Computed values

formula & space group & method & atomic volume [Å3/atom] & expt. \\
\hline
indium telluride In2Te3 & #44 & r²SCAN+rVV10 & 36.0 & In2Te3 (F-43m): volume 35.18 Å³/atom (diffraction) \\
OsBrF5 & #85 & r²SCAN & 18.2 & - \\